According to PBEsol, Al<sub>5</sub>PSb<sub>4</sub> (#160) has a formation energy per atom of -0.15 eV per atom.
At the HSE06 level, CdHg<sub>3</sub>Se<sub>2</sub>STe (#8) shows a theoretical E<sub>g</sub> of 0.26 eV.
At the PET-OMAD-S (machine-learned potential) level, Pb<sub>3</sub>MgSnTe<sub>5</sub> (#160) shows an atomic volume of 31.4 Å³/atom.
At the r²SCAN level, h-ZrRuP (remark: doubtful) shows a basal-plane ρ<sub>e</sub>-ph at 300 K of 612.4 uOhm cm, a phonon-limited resistivity along the c axis at 300 K of 117.7 uOhm cm, an electron-phonon coupling constant λ of 2.412 and an electronic MFP λ<sub>e</sub> (T = 300 K) of 0.726 nm. As measured, ZrRuP (P-62m) has an electron–phonon coupling constant of 0.79 (by McMillan's formula, from Tc and the specific-heat Debye temperature).
At the r²SCAN level, V<sub>2</sub>ZrTiN<sub>4</sub> (#65) (remark: not the ground state; doubtful) shows an atomic volume of 9.8 Å³/atom.
At the PBEsol+SOC level, CrZnSn<sub>2</sub>O<sub>6</sub> (#146) shows a net spin moment of 0.33 μ_B/atom.
At the HSE06 level, LaYGaGe (Amm2) shows a minimum optical phonon frequency ω<sub>min</sub> at the Γ point (imaginary modes negative) of 99.83 1/cm.
At the r²SCAN level, NbZr3C4 (Pmmm) (on the lattice of NbTi3C4) shows a density of electronic states g(E) within roughly 0.2 eV on either side of the Fermi level of 0.202 states/eV per atom.
According to r2SCAN+rVV10, CdSn (#221) has a theoretical E<sub>g</sub> of 0.00 eV.
At the HSE06 level, SrMgAgSn<sub>2</sub> (#119) shows a density of electronic states g(E) within roughly 0.2 eV on either side of the Fermi level of 0.196 states/eV per atom, a shear modulus (VRH average) of 26.76 GPa, a VRH-averaged elastic modulus E of 67.59 GPa, a C<sub>11</sub> of 78.84 GPa, a C<sub>12</sub> of 26.78 GPa and a C<sub>13</sub> of 29.98 GPa.
At the PBEsol level, Mg<sub>5</sub>ZrPd<sub>3</sub>Zn<sub>3</sub> (#44) shows a crystal density of 6.043 g/cm3, a mean nearest-neighbor separation of 2.751 Å, a unit cell dimension a of 4.550 Å, a lattice parameter b of 13.59 Å, a unit cell dimension c of 6.473 Å and an average distance from the Zr site to its 8 nearest neighbors of 2.769 Å.
At the AM05 level, VMo<sub>2</sub>AlN<sub>4</sub> (#156) shows a density of electronic states g(E) within roughly 0.2 eV on either side of the Fermi level of 0.556 states/eV per atom.
According to HISS, Sr<sub>8</sub>RuIr<sub>3</sub> (#221) (uniaxial strain ε = -1% along [111]) has an atomic volume of 31.6 Å³/atom.
According to PET-OMat-S (machine-learned potential), La<sub>2</sub>ZrNbGe<sub>2</sub> (#71) has an atomic volume of 24.7 Å³/atom.
At the WC level, SrGeF<sub>6</sub> (#225) (remark: doubtful) shows a directionally averaged hole effective mass (harmonic mean) of 6.298 m_e.
At the rVV10 level, InGa<sub>3</sub>Te<sub>10</sub> (#8) shows a bulk modulus B<sub>0</sub> of 22 GPa.
At the r²SCAN level, Al<sub>2</sub>SeS (#10) (remark: doubtful: it includes the strain energy of another functional's geometry) shows a formation energy per atom of -0.92 eV per atom.
According to LDA, HfZrRuN3 (P3m1) (remark: doubtful: it includes the strain energy of another functional's geometry) has a formation energy per atom of -1.42 eV per atom.
At the r²SCAN level, magnesite (MgCO3) (R-3c) (-4.5% uniaxial strain along [1-100]) shows a unit cell dimension a of 4.494 Å, a unit cell dimension c of 15.11 Å, a crystal density of 3.093 g/cm3, a mean nearest-neighbor separation of 1.439 Å, a minimum distance from Mg to its nearest neighbors of 2.051 Å and a longest Mg–neighbour distance in the first coordination sphere of 2.110 Å. In the lab, unstrained MgCO3 (magnesite, R-3c) shows a = 4.633, c = 15.013 Å (single crystal, natural crystal) and a density of 3 g/cm³.
According to MACE-MPA-0 (machine-learned potential), SrIn<sub>2</sub>Ag<sub>3</sub> (#191) (remark: without LO-TO splitting) has a top zone-centre optical mode of 148 1/cm.
According to PBEsol, Cu<sub>2</sub>TiF<sub>6</sub> (#162) has a minimum optical phonon frequency ω<sub>min</sub> at the Γ point (imaginary modes negative) of 56.68 1/cm.
According to RS-DDH, SrAlInSnO6 (R3) (-1% biaxial strain in the (11-20) plane) has a theoretical E<sub>g</sub> of 5.77 eV.
At the r2SCAN+D4+SOC level, InAl<sub>3</sub>P<sub>2</sub>Sb<sub>2</sub> (#160) shows an electron band mass of 0.15 m_e.
According to LDA, Na3HF2 (P-3m1) has an atomic volume of 11.8 Å³/atom.
According to r²SCAN, Ba<sub>2</sub>ScAuO<sub>6</sub> (#225) has a formation energy per atom of -2.32 eV per atom.
At the PBEsol level, AuAg<sub>2</sub> (#12) ((001) plane strained biaxially by -0.75%) shows a minimum optical phonon frequency ω<sub>min</sub> at the Γ point (imaginary modes negative) of 51.55 1/cm.
According to HSEsol, YRuAl (P-62m) has a theoretical E<sub>g</sub> of 0.00 eV.
According to rVV10, PI<sub>3</sub> (#2) has an atomic volume of 41.9 Å³/atom.
According to r²SCAN, Mn2Ge (P63/mmc) has an atomic volume of 13.8 Å³/atom.
At the PET-MAD-S 1.6 (machine-learned potential) level, CuAgZnGeS<sub>4</sub> (#82) shows a formation energy per atom of -0.53 eV per atom.
According to PBEsol, Ag4Al (Immm) (remark: without LO-TO splitting) has a top zone-centre optical mode of 216 1/cm.
According to PET-OMat-S (machine-learned potential), Ba<sub>4</sub>Y<sub>3</sub>LuO<sub>10</sub> (#8) has an atomic volume of 18.9 Å³/atom.